Compound	Space group	System	Theory	Remark	Result	lab value
rock salt gallium telluride	Fm-3m, #225	+2.25% (001) biaxial strain	DFT (r2SCAN)	-	theoretical band gap 0.00 eV	unstrained GaTe (layered, C2/m): band gap 1.66 eV (300 K)
BaSSe2	P-421m, #113	-	PET-OMat-S (machine-learned potential)	-	lowest optical phonon at the zone centre (negative if imaginary) 52.94 cm⁻¹	-
Y2PtZn	P4/mmm	-	MACE-MPA-0 (machine-learned potential)	-	elastic constant C44 36.31 GPa; Poisson's ratio (Hill average) 0.305; longitudinal speed of sound in a polycrystal 3.898 km/s; transverse speed of sound in a polycrystal 2.063 km/s; elastic Debye temperature 244.8 K	-
GdCo3Pt2	P6/mmm	-	DFT (r2SCAN)	-	volume 16.0 Å³/atom	-
CaGe3S4	Pm, #6	+1.2% (010) biaxial strain	r²SCAN+rVV10	doubtful: this method may have relaxed the cell to another structure than the given one	volume 21.1 Å³/atom	-
AsLaRu2Si	I4mm, #107	+0.5% (001) biaxial strain	DFT (r2SCAN)	-	volume 18.3 Å³/atom	-
GaN3Sc2	Immm, #71	-	DFT (r2SCAN)	-	lattice constant a 3.125 Å; lattice constant b 4.492 Å; lattice constant c 9.280 Å; density 5.140 g/cm³; mean distance to the nearest neighbour 2.177 Å; shortest distance from Ga to its first shell of neighbours 2.161 Å	-
lithium hydrogen selenide	Ama2, #40	-	DFT (LDA)	-	theoretical band gap 2.35 eV	-
Ge5SiC2	R3m	-	BLYP	-	density of states within about 0.2 eV of the Fermi level 0.065 states/eV per atom	-
MgO6Zn5	C222, #21	-	hybrid DFT (HSE06)	-	theoretical smallest direct gap 2.826 eV	-
AlO6ScW	P312, #149	-	PET-OMAD-S+D3(BJ) (machine-learned potential)	-	volume 10.5 Å³/atom	-
Mn4TaTi	F-43m, #216	-	DFT-PBEsol	-	bulk modulus 225 GPa	-
Hf2PtS6	P-3m1, #164	-	r²SCAN50+SOC	-	theoretical smallest direct gap 4.643 eV	-
AuNaSe2Sr	P2/c, #13	-	DSH+SOC	-	theoretical smallest direct gap 3.866 eV	-
C2GeNb4Zn	P-6m2, #187	at the lattice parameters of Nb4AlGeC2	DFT-PBEsol	-	resistivity at 300 K 61.6 μΩ cm	-
Ag2BaMgSi	I-4m2, #119	-	DFT-PBEsol	-	volume 23.0 Å³/atom	-
AgCdKSe2	P2/c, #13	-	DFT (LDA)	doubtful: it includes the strain energy of another functional's geometry	formation energy -0.57 eV/atom	-
Mo2SiC	Imm2	-	DFT (r2SCAN)	-	density of states within about 0.2 eV of the Fermi level 0.522 states/eV per atom; mean Fermi velocity 4.079 10⁵ m/s	-
Br3Hg2I	Cm, #8	-	r²SCAN+D3(BJ)	-	formation energy -0.70 eV/atom	-
MnPd5	P-62m	-	DFT-PBEsol	not the ground state	magnetic moment 0.83 μB/atom	-
KRbS5	Cm, #8	P = 1.5 GPa	DFT (LDA)	-	theoretical smallest direct gap 1.137 eV	-
MoZn6Zr	P4/mmm, #123	-	hybrid DFT (HSE06)	-	formation energy 0.14 eV/atom	-
C6NbSi5	P3m1, #156	-	PET-MAD-S 1.6 (machine-learned potential)	-	elastic constant C44 101.9 GPa; Poisson's ratio (Hill average) 0.223; longitudinal speed of sound in a polycrystal 10.11 km/s; transverse speed of sound in a polycrystal 6.038 km/s; elastic Debye temperature 895.6 K	-
niobium diarsenide	C2/m, #12	-3% (100) biaxial strain	PET-OMat-S (machine-learned potential)	without LO-TO splitting	highest zone-center phonon 278 cm-1	unstrained NbAs2 (monoclinic, C2/m): highest zone-centre phonon 300 cm⁻¹ (single crystal, 10 K, polarized Raman scattering)